Calculated properties

At the hybrid DFT (HSE06) level, InGa5Sb3BiAs2 (Pm) shows a computed band gap of 0.00 eV. According to GW (G0W0 from r²SCAN), the (001) surface of BiInS3 (Pnma) (6.5 Å film) has a computed band gap of 3.37 eV. In experiments on BiInS3 (Pnma), the band gap is 1.3 eV (film, 500 nm, optical absorption). According to HISS+SOC, Hf11TiN16 (Pm) has a computed band gap of 2.38 eV. According to hybrid DFT (HSE06), a (001)-oriented surface of Mg5Pt2 (C2/c) (film 11.2 angstroms in thickness) has a computed band gap of 0.00 eV. At the HSE12+SOC level, a (11-20) slab of MgZnIn (roughly 9 Å in thickness, outermost In sites occupied by Al) shows a computed band gap of 0.00 eV. According to DFT (PBEsol), the (111) surface of Ni2As (Fm-3m) (15.6 Å film) has a computed band gap of 0.00 eV. At the LAK level, zinc pyroarsenate (P-1) shows a computed band gap of 2.95 eV. According to DFT (PBEsol), Tl2CSe2S (Cc) has a computed band gap of 1.21 eV. According to DD-RSH-CAM, Li2AgAsS4 (I-42m) has a computed band gap of 2.86 eV. According to hybrid DFT (HSE06), a (010) film of Ba2Ag2Sn (about 13 Å thick (on the ordered crystal's own axes), with Zn for the outermost Ag) has a computed band gap of 0.00 eV. At the SG4 level, TaO2 (I41/a) (remark: doubtful: the gap is so narrow that the bands may be crossed or inverted) shows a computed band gap of 0.11 eV. Measurements on TaO2 (P42/mnm) find a band gap of 0.3 eV (film, spectroscopic ellipsometry). At the DFT (PBEsol) level, Mg4Pt4ZnIn3 (P-43m) shows a computed band gap of 0.00 eV. According to DFT (LDA), Ta2Ga2O2BrCl7 (P1) has a computed band gap of 1.57 eV. At the HSE06+D3(BJ) level, a two-dimensional crystal of Hf2TaS5Te (Cm) (2-layer slab) shows a computed band gap of 0.00 eV. According to r²SCAN+rVV10, a (100)-oriented surface of BaCuAlSi2 (I-4m2) (film 6.5 angstroms in thickness) has a computed band gap of 0.00 eV. According to hybrid DFT (HSE06), a (100)-oriented surface of ThCrS3 (Pnma) (film 3.5 angstroms in thickness) (remark: not the ground state) has a computed band gap of 2.46 eV. At the HSEsol+SOC level, Ba2AuP (R-3m) shows a computed band gap of 1.10 eV. According to DFT (PBEsol), a (10-10) slab of Sc3IrGa2Al3 (~12 Å thick, indexed on the ordered crystal's axes, outermost Ga replaced by In) has a computed band gap of 0.00 eV. At the hybrid DFT (HSE06) level, HfPdCu (I4mm) shows a computed band gap of 0.00 eV. According to HSE06+D3(BJ), SbSe (C2/m) has a computed band gap of 0.00 eV. At the DFT (r2SCAN) level, a (100)-oriented surface of Ca4GeS5 (I4) (film 4.4 angstroms in thickness) shows a computed band gap of 1.35 eV. At the r²SCAN+D3(BJ) level, Mg5Rh6Sn (Cmmm) shows a computed band gap of 0.00 eV. According to DFT (PBEsol), a (010) slab of TiRu3Al2 (approximately 13 Å thick, {110} in cubic notation) has a computed band gap of 0.00 eV. At the rev-vdW-DF2 level, Sc2Ir3Ga (P-3m1) shows a computed band gap of 0.00 eV. At the DFT (PBEsol) level, a (001)-oriented surface of InSn2 (I4/mmm) (film 7.4 angstroms in thickness) shows a computed band gap of 0.00 eV. According to DFT (PBEsol), a (11-20) slab of CoPt2Ni2Si4 (roughly 8 Å in thickness, outermost Co sites occupied by Mo) has a computed band gap of 0.00 eV. At the hybrid DFT (HSE06) level, the (001) surface of PtSbTe (P213) (13.1 Å film) shows a computed band gap of 0.00 eV. At the hybrid DFT (HSE06) level, the (010) surface of Cs2SrZn2Se4 (C2/m) (8.5 Å film) shows a computed band gap of 2.22 eV. At the hybrid DFT (HSE06) level, iridium diphosphide (P21/c) shows a computed band gap of 1.27 eV. Experimentally, it has an optical gap of 1.1 eV (300 K, direct). At the HISS level, a (101)-oriented surface of Nb2MoGa2 (P4/mbm) (film 10.9 angstroms in thickness) shows a computed band gap of 0.00 eV. According to r²SCAN+D3(BJ), the (11-20) surface of In2Ga2AsSb3 (P3m1) (6.6 Å film) has a computed band gap of 0.80 eV. According to DFT (LDA), W2Ru2CoPdSi6 (Fmm2) has a computed band gap of 0.00 eV.